{"compound": "intermetallic Mg₂FeCu₃", "space_group": "R3̄m, No. 166", "method": "GGA-PBEsol", "remark": "not the ground state", "net moment [μB/atom]": 0.39}
{"compound": "Mn4Co8ZnIn3", "space_group": "Pm-3m", "system": "+0.5% biaxial strain in the (110) plane", "method": "r²SCAN", "net moment [μB/atom]": 1.46}
{"compound": "intermetallic Pu₂Pd₂In", "space_group": "P4/mbm, No. 127", "method": "r2SCAN-L", "remark": "not the ground state", "net moment [μB/atom]": 2.12}
{"compound": "Mo₂Pt₂Se₅Te₃", "space_group": "Pm, No. 6", "system": "on the lattice of Hf2Pt2Se5Te3", "method": "HSE06", "net moment [μB/atom]": 0.11}
{"compound": "CoPd3", "space_group": "P63/mmc", "method": "r2SCAN+rVV10", "net moment [μB/atom]": 0.80, "experiment": "CoPd3 (alloy, Fm-3m): saturation moment per atom = 0.85 μB (magnetic induction)"}
{"compound": "Cu2CrBr6", "space_group": "R3", "method": "optPBE-vdW", "net moment [μB/atom]": 0.23}
{"compound": "intermetallic Mn₃Pt₄Ni₄", "space_group": "Immm, No. 71", "method": "N12", "remark": "not the ground state", "net moment [μB/atom]": 1.03}
{"compound": "Ca2LuRuO6", "space_group": "P4/mmm", "method": "GGA-PBEsol", "net moment [μB/atom]": 0.25}
{"compound": "nickel niobium oxide NiNbO₃", "space_group": "R3̄c, No. 167", "method": "SCAN", "net moment [μB/atom]": 0.20}
{"compound": "magnesium cadmium cobalt oxide Mg₂CdCo₂O₅", "space_group": "P1, No. 1", "method": "r²SCAN", "net moment [μB/atom]": 0.00}
{"compound": "FeCu7", "space_group": "I4/mmm", "method": "GGA-PBEsol", "net moment [μB/atom]": 0.36}
{"compound": "Cs2RbFeF6", "space_group": "I4/m", "system": "spins alternating (001) planes", "method": "GGA-PBEsol", "net moment [μB/atom]": 0.00}
{"compound": "lithium molybdenum fluoride Li₂MoF₆", "space_group": "P312, No. 149", "system": "-1.5% biaxial strain in the (0001) plane, other dimensions held", "method": "LDA", "net moment [μB/atom]": 0.22}
{"compound": "barium osmium fluoride BaOsF₆", "space_group": "R3̄m, No. 166", "method": "B3LYP", "net moment [μB/atom]": 0.25}
{"compound": "intermetallic Pt₃Co₃Al₂", "space_group": "Pmmm, No. 47", "method": "r2SCAN+rVV10", "net moment [μB/atom]": 0.65}
{"compound": "Fe2Co2Ga", "space_group": "R-3m", "method": "r²SCAN", "net moment [μB/atom]": 1.74}
{"compound": "intermetallic CrAu₃", "space_group": "P6₃/mmc, No. 194", "system": "spins 90° spiral", "method": "GGA-PBEsol", "net moment [μB/atom]": 0.00}
{"compound": "uranium iridium germanide UIr₆Ge₆", "space_group": "P6/mmm, No. 191", "method": "PBEsol+SOC", "remark": "not the ground state", "net moment [μB/atom]": 0.12}
{"compound": "chromium tungsten titanium carbide Cr₃WTi₂C₆", "space_group": "C2/m, No. 12", "method": "GGA-PBEsol", "net moment [μB/atom]": 0.18}
{"compound": "scandium chromium oxide ScCrO₄", "space_group": "Cmcm, No. 63", "method": "GGA-PBEsol", "net moment [μB/atom]": 0.17}
{"compound": "intermetallic FeAl", "space_group": "R3̄m, No. 166", "method": "GGA-PBEsol", "remark": "not the ground state", "net moment [μB/atom]": 0.98}
{"compound": "Fe3SnSe2", "space_group": "P63/mmc", "method": "HSE06", "net moment [μB/atom]": 1.44}
{"compound": "intermetallic MnCuCoAl", "space_group": "F4̄3m, No. 216", "method": "LDA+SOC", "net moment [μB/atom]": 0.98}
{"compound": "intermetallic Co₄Ni₃Ga", "space_group": "I4/mmm, No. 139", "system": "on the lattice of Pt4Ni3Ga", "method": "r²SCAN", "net moment [μB/atom]": 1.17}
{"compound": "intermetallic CoPt₂Pd₃", "space_group": "R32, No. 155", "method": "rev-vdW-DF2", "net moment [μB/atom]": 0.66}
{"compound": "potassium molybdenum osmium oxide KMoOsO₆", "space_group": "P312, No. 149", "method": "GGA-PBEsol", "remark": "doubtful: two programs disagree under PBEsol", "net moment [μB/atom]": 0.15}
{"compound": "manganese iron zirconium germanide MnFeZrGe₂", "space_group": "I4̄m2, No. 119", "system": "at 6 GPa", "method": "r²SCAN", "net moment [μB/atom]": 0.97}
{"compound": "Mn4N", "space_group": "Pm-3m", "system": "+1.6% uniaxial strain along [111], other dimensions held", "method": "GGA-PBEsol", "remark": "doubtful", "net moment [μB/atom]": 0.29, "experiment": "unstrained Mn4N (Pm-3m): saturation moment per atom = 0.234 μB (4.2 K, ferromagnetic component, neutron diffraction)"}
{"compound": "Li14Mn2O9", "space_group": "P-3", "method": "r²SCAN", "net moment [μB/atom]": 0.40}
{"compound": "intermetallic HfPtMn", "space_group": "I4mm, No. 107", "method": "PBEsol+SOC", "net moment [μB/atom]": 0.00}
{"compound": "intermetallic MnAu₃", "space_group": "I4/mmm, No. 139", "method": "vdW-DF-C09", "remark": "not the ground state", "net moment [μB/atom]": 1.08}
{"compound": "intermetallic WIrCo₂", "space_group": "Cmcm, No. 63", "method": "r²SCAN", "net moment [μB/atom]": 0.38}